DFT results

3C-Ag / PBEsol / V/N 16.6 Å³/atom; vs experimental value: volume 16.87 Å³/atom (diffraction)
AgAl5 in C2/m, Ga substituting for Al (next to 2 Ag and 10 Al), 1 in 30 / PBEsol / DOS within ~0.4 eV of EF 0.356 states/eV per atom